First-principles data

With MACE-MPA-0 (machine-learned potential), we obtain for NaLi3PtO4 in P1 a shear modulus (Hill average) of 23.76 GPa, a Young's modulus (Hill average) of 59.26 GPa, a highest zone-centre vibration of the computed cell of 622.8 cm⁻¹, an energy relative to the Cm order with 58% unlike pairs of 96.57 meV/atom, a Poisson's ratio (Hill average) of 0.247 and a longitudinal speed of sound in a polycrystal of 3.885 km/s.
Calculations on ordered BaAgBiSe1.5S1.5 in No. 6 with MACE-MPA-0 (machine-learned potential) yield a shear modulus (Hill average) of 14.20 GPa, a Young's modulus (Hill average) of 37.50 GPa, a Poisson's ratio (Hill average) of 0.321, a longitudinal speed of sound in a polycrystal of 2.998 km/s, a transverse speed of sound in a polycrystal of 1.540 km/s and an elastic Debye temperature of 167.7 K.
Calculations on Ni4PtCo2Fe in No. 47 with EAM (force field) yield a shear modulus (Hill average) of 64.21 GPa, a Young's modulus (Hill average) of 172.4 GPa, a Poisson's ratio (Hill average) of 0.342, a longitudinal speed of sound in a polycrystal of 4.909 km/s, a transverse speed of sound in a polycrystal of 2.405 km/s and an elastic Debye temperature of 358.5 K.
Calculations on B3AlNP3 in Amm2 with SevenNet-0 (machine-learned potential) yield a shear modulus (Hill average) of 49.94 GPa, a Young's modulus (Hill average) of 134.1 GPa, a Poisson's ratio (Hill average) of 0.342, a Vickers hardness (empirical estimate) of 7.542 GPa, a longitudinal speed of sound in a polycrystal of 8.308 km/s and a transverse speed of sound in a polycrystal of 4.067 km/s.
With PET-OMat-S (machine-learned potential), we obtain for Rh4CuAl5 in P4/mmm a shear modulus (Hill average) of 82.25 GPa, a Young's modulus (Hill average) of 212.4 GPa, an elastic constant C11 of 266.2 GPa, an elastic constant C12 of 115.5 GPa, an elastic constant C13 of 135.3 GPa and an elastic constant C33 of 222.9 GPa.
With PET-OMat-S (machine-learned potential), we obtain for AgNb3 in No. 223 a shear modulus (Hill average) of 30.96 GPa, a Young's modulus (Hill average) of 86.99 GPa, an elastic constant C11 of 264.0 GPa, an elastic constant C12 of 96.28 GPa, an elastic constant C44 of 13.48 GPa and a Poisson's ratio (Hill average) of 0.405.
With AM05, we obtain for CsClF6 in No. 166 a shear modulus (Hill average) of 5.96 GPa, a Young's modulus (Hill average) of 15.81 GPa, an elastic constant C11 of 23.96 GPa, an elastic constant C12 of 11.20 GPa and an elastic constant C13 of 10.20 GPa.
Calculations on W5Ti4Al in No. 123 with EAM (force field) (remark: doubtful: it relaxed to a cell whose proportions differ from the given one's by over 8%) yield a shear modulus (Hill average) of 91.94 GPa, a Young's modulus (Hill average) of 243.7 GPa, an elastic constant C11 of 321.0 GPa, an elastic constant C12 of 188.5 GPa, an elastic constant C13 of 189.1 GPa and an elastic constant C33 of 320.0 GPa.
With SevenNet-0 (machine-learned potential), we obtain for LiAg9 in No. 83 a shear modulus (Hill average) of 16.44 GPa, a Young's modulus (Hill average) of 46.15 GPa, an elastic constant C11 of 98.37 GPa, an elastic constant C12 of 68.47 GPa, an elastic constant C13 of 73.51 GPa and an elastic constant C33 of 92.02 GPa.
With PET-OMat-S (machine-learned potential), we obtain for IrBO3 in No. 167 a shear modulus (Hill average) of 112.3 GPa, a Young's modulus (Hill average) of 289.7 GPa, an elastic constant C11 of 442.3 GPa, an elastic constant C12 of 171.1 GPa, an elastic constant C13 of 163.2 GPa and an elastic constant C33 of 258.9 GPa.
Calculations on FeCu2BaS4 in No. 121 with SevenNet-0 (machine-learned potential) yield a shear modulus (Hill average) of 13.86 GPa, a Young's modulus (Hill average) of 38.23 GPa, an elastic constant C11 of 80.10 GPa, an elastic constant C12 of 55.05 GPa, an elastic constant C13 of 41.67 GPa and an elastic constant C33 of 56.04 GPa.
With SevenNet-0 (machine-learned potential), we obtain for OsBaSbO6 in No. 149 a shear modulus (Hill average) of 28.79 GPa, a Young's modulus (Hill average) of 77.60 GPa, an elastic constant C11 of 148.4 GPa, an elastic constant C12 of 87.37 GPa, an elastic constant C13 of 55.82 GPa and an elastic constant C33 of 99.19 GPa.
Calculations on Cu2Au7 in No. 12 with MACE-MPA-0 (machine-learned potential) yield a shear modulus (Hill average) of 23.53 GPa, a Young's modulus (Hill average) of 66.65 GPa, a Poisson's ratio (Hill average) of 0.416, a longitudinal speed of sound in a polycrystal of 3.155 km/s, a transverse speed of sound in a polycrystal of 1.196 km/s and an elastic Debye temperature of 157.4 K.
Calculations on Co6NiPd in Pm (Pm order with 67% unlike pairs) with EAM (force field) yield a shear modulus (Hill average) of 58.66 GPa, a Young's modulus (Hill average) of 158.7 GPa, a highest zone-centre vibration of the computed cell of 307.2 cm⁻¹, an energy relative to the Pmm2 order of -1.202 meV/atom, a Poisson's ratio (Hill average) of 0.353 and a longitudinal speed of sound in a polycrystal of 5.281 km/s.
With SevenNet-l3i5 (machine-learned potential), we obtain for Co2Cu2Ni3 in R3m a shear modulus (Hill average) of 73.00 GPa, a Young's modulus (Hill average) of 195.8 GPa, an elastic constant C11 of 345.8 GPa, an elastic constant C12 of 164.8 GPa, an elastic constant C13 of 125.6 GPa and an elastic constant C33 of 332.4 GPa.
Calculations on Ti3NbCN2 in Imm2 with PET-OMat-S (machine-learned potential) yield a shear modulus (Hill average) of 124.4 GPa, a Young's modulus (Hill average) of 314.3 GPa, a Poisson's ratio (Hill average) of 0.264, a longitudinal speed of sound in a polycrystal of 8.255 km/s, a transverse speed of sound in a polycrystal of 4.678 km/s and an elastic Debye temperature of 685.3 K.
With MEAM (force field), we obtain for FeCo7 in Fmmm a shear modulus (Hill average) of 80.61 GPa, a Young's modulus (Hill average) of 213.7 GPa, an energy relative to the Fm-3m structure of -2.04 meV/atom, a Poisson's ratio (Hill average) of 0.325, a longitudinal speed of sound in a polycrystal of 5.987 km/s and a transverse speed of sound in a polycrystal of 3.046 km/s.
Calculations on Sr2SH2 in No. 139 with PET-MAD-S 1.6 (machine-learned potential) yield a shear modulus (Hill average) of 28.12 GPa, a Young's modulus (Hill average) of 70.73 GPa, an elastic constant C11 of 127.7 GPa, an elastic constant C12 of 4.76 GPa, an elastic constant C13 of 17.56 GPa and an elastic constant C33 of 102.7 GPa.
Calculations on rock-salt YS with PET-OMat-S (machine-learned potential) yield a shear modulus (Hill average) of 27.66 GPa, a Young's modulus (Hill average) of 75.44 GPa, an elastic constant C11 of 216.4 GPa, an elastic constant C12 of 30.32 GPa, an elastic constant C44 of 8.33 GPa and a Poisson's ratio (Hill average) of 0.364. In the lab, YS (Fm-3m) shows a shear modulus of 48.9 GPa (from the elastic constants, on a single crystal), a Young's modulus of 125.5 GPa (single crystal, isotropic average of ultrasonic single-crystal elastic constants), a C11 of 250 GPa, a C12 of 20 GPa, a C44 of 30 GPa and a Poisson's ratio of 0.284 (NaCl type, polycrystal).
Calculations on Sc3GaN2 in P63/mmc with PET-OMat-S (machine-learned potential) yield a shear modulus (Hill average) of 83.76 GPa, a Young's modulus (Hill average) of 203.9 GPa, an elastic constant C11 of 250.8 GPa, an elastic constant C12 of 72.88 GPa, an elastic constant C13 of 51.54 GPa and an elastic constant C33 of 231.4 GPa.
With MACE-MPA-0 (machine-learned potential), we obtain for NbCo3NiAg in Cm (Cm order with 42% unlike pairs) a shear modulus (Hill average) of 86.42 GPa, a Young's modulus (Hill average) of 226.7 GPa, a highest zone-centre vibration of the computed cell of 306.8 cm⁻¹, an energy relative to the R3m order of -1.765 meV/atom, a Poisson's ratio (Hill average) of 0.311 and a longitudinal speed of sound in a polycrystal of 5.791 km/s.
Calculations on MgSn4PbSe6 in No. 10 with PET-OMat-S (machine-learned potential) yield a shear modulus (Hill average) of 23.64 GPa, a Young's modulus (Hill average) of 60.86 GPa, a Poisson's ratio (Hill average) of 0.287, a longitudinal speed of sound in a polycrystal of 3.630 km/s, a transverse speed of sound in a polycrystal of 1.984 km/s and an elastic Debye temperature of 219.1 K.
Calculations on Rb5CuO2Te in P4/mmm (on the lattice of Cs5CuO2Te) with DFT (PBEsol) yield a shear modulus (Hill average) of 7.03 GPa, a Young's modulus (Hill average) of 17.42 GPa, an elastic constant C11 of 20.96 GPa, an elastic constant C12 of 3.64 GPa and an elastic constant C13 of 6.95 GPa.
With r2SCAN meta-GGA, we obtain for TaKO3 in No. 148 a shear modulus (Hill average) of 37.01 GPa, a Young's modulus (Hill average) of 96.86 GPa, an energy relative to the Pm-3m structure of 53.54 meV/atom, a Poisson's ratio (Hill average) of 0.309 and a longitudinal speed of sound in a polycrystal of 4.792 km/s. In the lab, TaKO3 (Pm-3m) shows a shear modulus of 124 GPa, a Young's modulus of 316 GPa and a Poisson's ratio of 0.27.